Calculated properties

YbPb (space group P4/mmm, no. 123) | r2SCAN+SOC (remark: doubtful: it includes the strain energy of another functional's geometry) | formation enthalpy: -0.7 eV/atom; vs observed: formation enthalpy = -116.9 kJ/mol (298 K, Knudsen effusion mass spectrometry)
InGa4Te7 (space group Pmn21) | r²SCAN | formation enthalpy: -0.3 eV/atom
(001) Zn₂ZrF₈ surface (space group C2/m, no. 12), 8.5 Å thin film | WC (remark: doubtful: it includes the strain energy of another functional's geometry) | γ_surf: 0.2 J/m²
Ta2MoCo9 (space group P-3m1), (0001) surface, 12.4 Å film | HSE06 | theoretical band gap Eg: 0.0 eV
MgY5Sc4 (space group P4/mmm), neutral Mg interstitial, 40-atom cell, from the pure elements | MACE-MPA-0 (machine-learned potential) | E_form: 1.7 eV
Ba2CuO4 (space group I4/mmm), (001) surface, 6.4 Å film | HSE06 | DOS near EF (about ±0.2 eV): 0.126 states/eV per atom
(001) RuAl₈ surface (space group I4/mmm, no. 139), 7.8 Å thin film | r²SCAN | γ_surf: 1.3 J/m²
LaCeNi₂Bi₂ (space group P4̄m2, no. 115) | PBEsol (remark: doubtful) | DOS near EF (about ±0.4 eV): 1.451 states/eV per atom | max. atomic spin moment ms: 0.684 μ_B
beta-YDS (space group C2/m, no. 12) | HSE06 | theoretical widest DOS gap near the Fermi level EF: 6.624 eV | theoretical energy separation between the highest filled and lowest empty states: 6.624 eV
Sn4BiTe5 (space group I4/m), Se substituting for Te (next to 1 Bi and 5 Sn), 1 in 15 | LDA | substitutional energy: -0.2 eV
Y4Au3Zn (space group P4/mmm), (110) surface, 12.6 Å film | HSE06 | theoretical band gap Eg: 0.0 eV
(100) MgHg₂Te₃ surface (space group Cmc2₁, no. 36), 13.7 Å thin film | HSE06 | γ_surf: 0.1 J/m²
Ti₃As (space group I4̄, no. 82), Nb substitutional on Ti (Nb_Ti) (next to 2 As and 10 Ti), site fraction 1/24 | GAM | DOS near EF (about ±0.4 eV): 0.883 states/eV per atom
Mg3Rh2PdIn3 (space group P-62m), neutral In vacancy, 27-atom cell, from the pure elements | r²SCAN | E_form: 1.9 eV
(110) In₂BiTe surface (space group Cmcm, no. 63), 9.1 Å thin film | r2SCAN+SOC | E_vac − EF: 4.4 eV
(100) matlockite-type yttrium oxychloride surface, 5.8 Å thin film | optB88-vdW (remark: doubtful: it includes the strain energy of another functional's geometry) | γ_surf: 1.1 J/m²
BaCa3La2Nb2O12 (space group Pm) | SevenNet-0+D3(BJ) (machine-learned potential) | maximum zone-centre vibrational frequency of the computational cell: 736.2 1/cm
scandium monoxide (space group P6₃/mmc, no. 194), Cl substitutional on O (Cl_O), site fraction 1/18 | MS-B86bl (remark: doubtful: it includes the strain energy of another functional's geometry) | substitutional energy: 5.4 eV
Ge2SnSi3C6 (space group P1) | HSE06 | theoretical band gap Eg: 1.0 eV
(001) CoNiSi surface (space group Pnma, no. 62), 3.5 Å thin film | PBEsol | DOS near EF (about ±0.2 eV): 1.333 states/eV per atom | spin polarization near EF: -70.59 % | max. atomic spin moment ms: 0.724 μ_B
HfPdCu (space group P4/mmm, no. 123) | r²SCAN | C33: 299.4 GPa | C44: 67.96 GPa | νH: 0.335
ordered MgS₀.₈Se₀.₂ (space group I4/mmm, no. 139), Au substitutional on Mg (Au_Mg) (next to 2 S and 4 Se), site fraction 1/25 | r2SCAN+D4 (remark: doubtful: the moment doesn't fit the electron count, so bands are partly filled on this k-mesh) | net spin magnetization integrated over the cell: 0.778 μ_B | max. atomic spin moment ms: 0.227 μ_B
Hf2GaN (space group P63/mmc) | r²SCAN | DOS near EF (about ±0.4 eV): 0.295 states/eV per atom
La₃PSe₂ (space group C2/m, no. 12), neutral P self-interstitial (Pᵢ), simulation box of 36 atoms | BEEF-vdW | DOS near EF (about ±0.4 eV): 0.514 states/eV per atom
(110) ordered In₀.₅Ga₀.₅As₀.₅Sb₀.₅ surface (space group P222₁, no. 17), 8.6 Å thin film | r²SCAN | average nearest-neighbor distance ⟨dNN⟩: 2.556 Å | geometric slab thickness excluding atomic radii: 7.445 Å | minimum nearest-neighbour distance: 2.452 Å
Cu3Au-type MnNi₃, Ir substitutional on Ni (Ir_Ni), site fraction 1/24 | PBEsol | substitutional energy: -0.1 eV
Rb2ScAgF6 (space group R-3), Cd substituting for Sc, 1 in 4 | HSE06 | theoretical widest DOS gap near the Fermi level EF: 4.041 eV | theoretical energy separation between the highest filled and lowest empty states: 0.000 eV | net spin magnetization integrated over the cell: 1 μ_B | max. atomic spin moment ms: 0.219 μ_B
Y₅Ag (space group P4/mmm, no. 123), Sc substitutional on Y (Sc_Y) (site 1 of 3), site fraction 1/20 | HSE06 | substitutional energy: 0.1 eV
CaLa2Zn (space group Immm), (001) surface, 12.3 Å film | r2SCAN+D3(BJ) | γ_surf: 1.1 J/m²
Ru₅Co₇ (space group P3m1, no. 156), Ni substitutional on Ru (Ni_Ru) (site 4 of 5), dopant: Ni, 20% | BEEF-vdW | DOS near EF (about ±0.4 eV): 1.174 states/eV per atom | spin polarization near EF: -21.52 % | net spin magnetization integrated over the cell: 9.616 μ_B | max. atomic spin moment ms: 1.654 μ_B
CsTaSBr₄ (space group C2, no. 5) | vdW-DF-cx | reciprocal of the direction-averaged inverse hole effective mass: 1.465 m₀
Pb₆Se₅Te (space group Pmmm, no. 47) | RS-DDH | theoretical widest DOS gap near the Fermi level EF: 0.464 eV | theoretical energy separation between the highest filled and lowest empty states: 0.464 eV